Simulation summary

Q: What does PBE give for NiCu2Zn in P4/mmm?
A: The lattice parameter a is 3.607 Å, the lattice parameter c is 3.706 Å, the volumetric mass density is 8.650 g/cm^3, the mean nearest-neighbour distance is 2.551 Å, the minimum first-shell coordination distance d$_{min}$ of Ni is 2.551 Å and the longest Ni–X distance (X = first-shell neighbor) is 2.586 Å.
In the lab, it shows a = 3.635, c = 3.635 Å (diffraction).

Q: What does r2SCAN give for ordered Hf$_{0.25}$Zr$_{0.75}$C in Pm-3m (+2% uniaxial strain along [111])?
A: The lattice parameter a is 4.713 Å, the volumetric mass density is 7.940 g/cm^3, the mean nearest-neighbour distance is 2.356 Å, the minimum first-shell coordination distance d$_{min}$ of Hf is 2.356 Å, the longest Hf–X distance (X = first-shell neighbor) is 2.356 Å and the average transverse strain is -0.387 %.

Task: estimate the PBE+D3(BJ) result for WSeTe in P-6m2 (+2% biaxial strain in the (0001) plane).
Answer: lattice parameter a 3.453 Å, lattice parameter c 13.17 Å, volumetric mass density 9.534 g/cm^3, mean nearest-neighbour distance 2.645 Å, minimum first-shell coordination distance d$_{min}$ of W 2.573 Å and longest W–X distance (X = first-shell neighbor) 2.717 Å

Task: estimate the PBEsol result for Nd2 O2 Se1 in P-3m1.
Answer: lattice parameter a 3.919 Å, lattice parameter c 6.921 Å, volumetric mass density 7.206 g/cm^3 and mean nearest-neighbour distance 2.457 Å
Experiment gives it a = 3.975, c = 6.985 Å (hexagonal La2O3 type).

Task: estimate the PBE result for MnP-type FeAs.
Answer: lattice parameter a 5.468 Å, lattice parameter b 3.275 Å, lattice parameter c 6.044 Å, volumetric mass density 8.024 g/cm^3 and mean nearest-neighbour distance 2.336 Å
Experimentally, it has a = 5.442, b = 3.373, c = 6.028 Å (orthorhombic MnP-type, 300 K, Pnma setting, diffraction, on the paper's own axes) and a density of 7.83 g/cm³.

Q: What does PBE+D3(BJ) give for tetragonal PbBi$_{2}$Nb$_{2}$O$_{9}$ (at 8 GPa)?
A: The lattice parameter a is 3.892 Å, the lattice parameter c is 23.60 Å, the volumetric mass density is 8.871 g/cm^3, the mean nearest-neighbour distance is 2.089 Å, the minimum first-shell coordination distance d$_{min}$ of Pb is 2.751 Å and the longest Pb–X distance (X = first-shell neighbor) is 2.752 Å.
Measurements on PbBi2Nb2O9 (I4/mmm) at ambient pressure find a = 3.887, c = 25.53 Å (diffraction).

Task: estimate the PBE result for AgCuSn in I4/mmm.
Answer: lattice parameter a 4.223 Å, lattice parameter c 12.78 Å, volumetric mass density 8.457 g/cm^3 and mean nearest-neighbour distance 2.745 Å

Task: estimate the LDA result for Pb4 S3 Sn1 Te2 in I4mm (+2% uniaxial strain along [110]).
Answer: lattice parameter a 4.343 Å, lattice parameter c 30.10 Å, volumetric mass density 7.598 g/cm^3, mean nearest-neighbour distance 2.885 Å, minimum first-shell coordination distance d$_{min}$ of Pb 2.834 Å and longest Pb–X distance (X = first-shell neighbor) 3.346 Å

Task: estimate the PBE result for In1 S3 Zr2 in P-3m1 (at 1 GPa).
Answer: lattice parameter a 3.661 Å, lattice parameter c 11.15 Å, volumetric mass density 5.047 g/cm^3, mean nearest-neighbour distance 2.707 Å, minimum first-shell coordination distance d$_{min}$ of In 3.353 Å and longest In–X distance (X = first-shell neighbor) 3.661 Å

Q: What does r2SCAN give for ordered Ta$_{0.5}$Nb$_{0.5}$Co$_{3}$ in Fm-3m?
A: The lattice parameter a is 7.203 Å, the volumetric mass density is 11.15 g/cm^3 and the mean nearest-neighbour distance is 2.547 Å.

Task: estimate the LDA result for Al2 As1 Ga1 P2 in P3m1.
Answer: lattice parameter a 3.888 Å, lattice parameter c 9.520 Å, volumetric mass density 3.472 g/cm^3 and mean nearest-neighbour distance 2.363 Å

Q: What does PBEsol give for Eu1 Te1 in Fm-3m (+2% uniaxial strain along [111])?
A: The lattice parameter a is 6.389 Å, the volumetric mass density is 7.125 g/cm^3, the mean nearest-neighbour distance is 3.194 Å, the minimum first-shell coordination distance d$_{min}$ of Eu is 3.194 Å, the longest Eu–X distance (X = first-shell neighbor) is 3.194 Å and the average transverse strain is -0.646 %.
Measurements on unstrained Eu1 Te1 (Fm-3m) find a = 6.598 Å (298.15 K). Measurements on unstrained Eu1 Te1 (rock salt, Fm-3m) find a density of 6.45 g/cm³.

Task: estimate the rev-vdW-DF2 result for Br2 Hf1 Mn1 O2 in Pmm2 (+2.4% uniaxial strain along [010]).
Answer: lattice parameter a 3.555 Å, lattice parameter b 4.061 Å, lattice parameter c 8.515 Å, volumetric mass density 5.745 g/cm^3, mean nearest-neighbour distance 2.269 Å and minimum first-shell coordination distance d$_{min}$ of Mn 2.201 Å

Q: What does r2SCAN give for ordered BaZr$_{0.5}$Ti$_{0.5}$O$_{3}$ in P4/mmm (+1% uniaxial strain along [001])?
A: The lattice parameter a is 5.771 Å, the lattice parameter c is 4.168 Å, the volumetric mass density is 6.097 g/cm^3, the mean nearest-neighbour distance is 2.190 Å, the minimum first-shell coordination distance d$_{min}$ of Ba is 2.886 Å and the longest Ba–X distance (X = first-shell neighbor) is 2.917 Å.

Task: estimate the PBE result for Ag4Br3Cl in Pm-3m.
Answer: lattice parameter a 5.793 Å, volumetric mass density 6.036 g/cm^3 and mean nearest-neighbour distance 2.897 Å

Q: What does r2SCAN give for ordered Hf$_{0.375}$Ti$_{0.625}$Si in Pmm2?
A: The lattice parameter a is 3.655 Å, the lattice parameter b is 7.502 Å, the lattice parameter c is 9.244 Å, the volumetric mass density is 6.548 g/cm^3, the mean nearest-neighbour distance is 2.607 Å and the minimum first-shell coordination distance d$_{min}$ of Hf is 2.719 Å.

Q: What does PBE give for Ca2SiN2Cl2 in C2/m (at 2 GPa)?
A: The lattice parameter a is 10.67 Å, the lattice parameter b is 3.886 Å, the lattice parameter c is 6.689 Å, the volumetric mass density is 2.533 g/cm^3, the mean nearest-neighbour distance is 2.159 Å and the average distance from the Ca site to its 3 nearest neighbors is 2.382 Å.

Task: estimate the PBE result for Y2TaPO8 in Cm.
Answer: lattice parameter a 14.69 Å, lattice parameter b 3.765 Å, lattice parameter c 5.149 Å, volumetric mass density 6.050 g/cm^3, mean nearest-neighbour distance 1.883 Å and angle between the a and c axes of the conventional cell 93.61 degrees

Task: estimate the PBEsol result for ordered InBr$_{0.25}$Cl$_{0.25}$I$_{0.5}$ in Cm (at 1.5 GPa).
Answer: lattice parameter a 14.99 Å, lattice parameter b 4.451 Å, lattice parameter c 8.982 Å, volumetric mass density 5.697 g/cm^3, mean nearest-neighbour distance 3.033 Å and minimum first-shell coordination distance d$_{min}$ of In 2.914 Å

Q: What does PBE give for rhombohedral Sb in R-3m?
A: The lattice parameter a is 4.379 Å, the lattice parameter c is 11.48 Å, the volumetric mass density is 6.363 g/cm^3 and the mean nearest-neighbour distance is 2.954 Å.
Experimentally, it has a = 4.31, c = 11.279 Å (powder, 298 K) and a density of 6.684 g/cm³ (metallic, hexagonal).

Task: estimate the PBEsol result for TaNbO5 in Pmn21.
Answer: lattice parameter a 3.834 Å, lattice parameter b 3.901 Å, lattice parameter c 12.96 Å, volumetric mass density 6.066 g/cm^3, mean nearest-neighbour distance 1.885 Å and minimum first-shell coordination distance d$_{min}$ of O 1.802 Å

Task: estimate the PBE result for fcc Co.
Answer: lattice parameter a 3.523 Å, volumetric mass density 8.954 g/cm^3 and mean nearest-neighbour distance 2.491 Å
Measurements on Co (Fm-3m) find a = 3.55 Å (β, fcc) and a density of 8.8 g/cm³ (fcc, 298 K).

Task: estimate the PBEsol result for Si4 Ti2 V1 Zr1 in Pmmm (at 10 GPa).
Answer: lattice parameter a 3.519 Å, lattice parameter b 4.165 Å, lattice parameter c 7.508 Å, volumetric mass density 5.285 g/cm^3, mean nearest-neighbour distance 2.538 Å and minimum first-shell coordination distance d$_{min}$ of Ti 2.495 Å

Q: What does PBEsol give for GaAlAsSb in R3m?
A: The lattice parameter a is 4.188 Å, the lattice parameter c is 20.54 Å, the volumetric mass density is 4.685 g/cm^3 and the mean nearest-neighbour distance is 2.517 Å.

Task: estimate the PBEsol result for Bi1 Hf2 K1 O6 in Amm2.
Answer: lattice parameter a 8.223 Å, lattice parameter b 5.749 Å, lattice parameter c 5.889 Å, volumetric mass density 8.363 g/cm^3, mean nearest-neighbour distance 2.128 Å and minimum first-shell coordination distance d$_{min}$ of Hf 2.013 Å

Task: estimate the PBEsol result for ordered InP$_{0.4}$Sb$_{0.6}$ in R3m (-1.5% biaxial strain in the (11-20) plane).
Answer: lattice parameter a 4.392 Å, lattice parameter c 53.58 Å, volumetric mass density 5.499 g/cm^3, mean nearest-neighbour distance 2.650 Å, minimum first-shell coordination distance d$_{min}$ of In 2.524 Å and longest In–X distance (X = first-shell neighbor) 2.803 Å

Task: estimate the PBEsol result for Sn6O in P-31m (at 8 GPa).
Answer: lattice parameter a 5.764 Å, lattice parameter c 5.155 Å, volumetric mass density 8.154 g/cm^3, mean nearest-neighbour distance 2.405 Å, minimum first-shell coordination distance d$_{min}$ of O 2.405 Å and longest O–X distance (X = first-shell neighbor) 2.405 Å

Q: What does PBE give for ordered Hf$_{0.5}$Zr$_{0.5}$Si in P2$_{1}$/m?
A: The lattice parameter a is 5.286 Å, the lattice parameter b is 3.800 Å, the lattice parameter c is 6.960 Å, the volumetric mass density is 7.741 g/cm^3, the mean nearest-neighbour distance is 2.602 Å and the angle between the a and c axes of the conventional cell is 90.14 degrees.

Task: estimate the r2SCAN result for Ca2 H1 P1 in P-6m2 (at 6 GPa).
Answer: lattice parameter a 4.550 Å, lattice parameter c 5.313 Å, volumetric mass density 1.955 g/cm^3, mean nearest-neighbour distance 2.627 Å and average distance from the Ca site to its 5 nearest neighbors 2.639 Å

Q: What does LDA give for cubic HfO2 in Fm-3m?
A: The lattice parameter a is 4.985 Å, the volumetric mass density is 11.29 g/cm^3, the mean nearest-neighbour distance is 2.159 Å and the minimum pair distance r$_{min}$ around Hf sites is 2.159 Å.
Experiment gives it a = 5.1 Å (CaF2 type (C1)) and a density of 10.43 g/cm³ (cubic).

Q: What does PBEsol give for Hf1 S6 Sn1 Sr2 in P-3m1 (at 4.5 GPa)?
A: The lattice parameter a is 6.541 Å, the lattice parameter c is 5.861 Å, the volumetric mass density is 5.083 g/cm^3, the mean nearest-neighbour distance is 2.636 Å and the average distance from the Hf site to its 6 nearest neighbors is 2.512 Å.

Task: estimate the PBE+U result for Ni1 O4 Sr1 Y1 in Pnma.
Answer: lattice parameter a 6.574 Å, lattice parameter b 5.577 Å and lattice parameter c 9.789 Å